First-principles data

Measurements on NaSbS2 (alloy, Fm-3m) find a smallest direct gap of 2.0 eV (film, optical absorption). When α-NaSbS2 is calculated with DFT-HSE06, the calculated minimum direct energy gap is 1.45 eV. We ran DFT-HSE06 on Na2Zn(CO3)2 (space group R-3, no. 148) and found that its calculated minimum direct energy gap is 6.36 eV.